Simulation summary

trigonal Sn4ZrS4Se6 in P3m1, #156 | HSE12 | theoretical energy gap: 1.43 eV
Pb3MgS4 in P4/mmm | PET-MAD-S 1.6 (machine-learned potential) | volume: 25.0 A^3/atom
tetragonal Ni9Fe2Si in P4/mmm, #123 | MACE-MPA-0 (machine-learned potential) | formation energy from the elements: -0.20 eV atom⁻¹
monoclinic ordered RuAs1.5P0.5 in Pm, #6 | r2SCAN+rVV10 | strong optical absorption onset E_onset at 10 μm⁻¹: 1.408 eV | R at 589 nm: 44.50 % | refractive index n (λ = 589 nm): 4.737 | imaginary part of the refractive index at 589 nm: 1.107 | refractive index n (λ = 193 nm): 1.539 | imaginary part of the refractive index at 193 nm: 3.077
monoclinic TiSrN2O8 in C2/c, #15, (100) biaxial strain, ε = -2.4% | PBEsol | theoretical energy gap: 2.25 eV
RuW3C2N2 in P3m1 | LDA (remark: doubtful: it includes the strain energy of another functional's geometry) | formation energy from the elements: -0.17 eV atom⁻¹
tetragonal Fe2RuTi in P4/mmm, #123 | revTPSS (remark: not the ground state; doubtful) | formation energy from the elements: -0.13 eV atom⁻¹
tetragonal AlWZr2 in P4/mmm, #123 | PET-MAD-S 1.6 (machine-learned potential) (remark: without LO-TO splitting) | highest optical phonon frequency at Γ: 268 cm^-1
monoclinic Al2Cd4Y3 in C2/m, #12 | r²SCAN | volume: 23.3 A^3/atom
tetragonal Mn3Nb2Ti in P4/mmm, #123, uniaxial [001] strain of +3.6% | vdW-DF | spin polarization near the Fermi level: -14.59 % | largest local magnetic moment (spin contribution): 0.167 μ_B
orthorhombic TiMgN2 in Pnma, #62 | r²SCAN | formation energy from the elements: -1.58 eV atom⁻¹
WCu5 in P-62m, on the lattice of WNi5 | PBEsol | density of states N(E) averaged over approximately E_F ± 0.2 eV: 0.323 states/eV per atom
tetragonal Pt6NiCo in I4/mmm, #139 | r²SCAN | formation energy from the elements: -0.11 eV atom⁻¹
triclinic RuNiPt6Rh4 in P-1, #2, cell parameters taken from Rh4Co6NiRu | HSE06 | density of states N(E) averaged over approximately E_F ± 0.4 eV: 0.854 states/eV per atom
Sr3PbTi2O9 in P-3m1 | HSE06 | theoretical smallest direct gap: 4.179 eV | median of the optical transition energies: 8.409 eV
tetragonal Ag3Ir4W in I4/mmm, #139 | r²SCAN | density of states N(E) averaged over approximately E_F ± 0.2 eV: 0.915 states/eV per atom | G_VRH: 85.27 GPa | Hill Young's modulus E_H: 226.9 GPa | elastic modulus C11: 330.3 GPa | elastic modulus C12: 174.6 GPa | elastic modulus C13: 182.5 GPa
monoclinic Hf3NiCoSi4 in Cm, #8 | r²SCAN | volume: 14.9 A^3/atom
trigonal Sn4CoAuPd2 in P-3m1, #164 | MACE-MPA-0 (machine-learned potential) | G_VRH: 28.72 GPa | Hill Young's modulus E_H: 77.91 GPa | elastic modulus C11: 116.0 GPa | elastic modulus C12: 83.04 GPa | elastic modulus C13: 67.69 GPa | elastic modulus C33: 146.4 GPa
Bi2S2Se in R3m | rev-vdW-DF2 | wavenumber of the lowest-lying optical phonon at the Brillouin zone centre (negative if imaginary): 40.41 cm^-1
tetragonal ordered Cs0.5Rb0.5CaBi in P4mm, #99 | HSE06 | theoretical energy gap: 1.44 eV
hexagonal TlCu6Pt in P-6m2, #187 | PBEsol | volume: 13.2 A^3/atom
rhombohedral double perovskite TaBiBa2O6, under +1.2% shear between [1-100] and [0001] | HSE06 | theoretical smallest direct gap: 3.620 eV | E_strained − E_unstrained: 0.015 meV/atom | τ: 0.308 GPa; vs expt.: TaBiBa2O6 (R-3): band gap 3.2 eV (film, 40 nm, optical absorption)
orthorhombic SiN in Pnnm, #58 | GW (G0W0 from r2SCAN) | theoretical smallest direct gap: 3.869 eV
monoclinic C2H4N4 in P21/c, #14 | LDA | hole effective mass (harmonic mean over directions): 4.788 m_e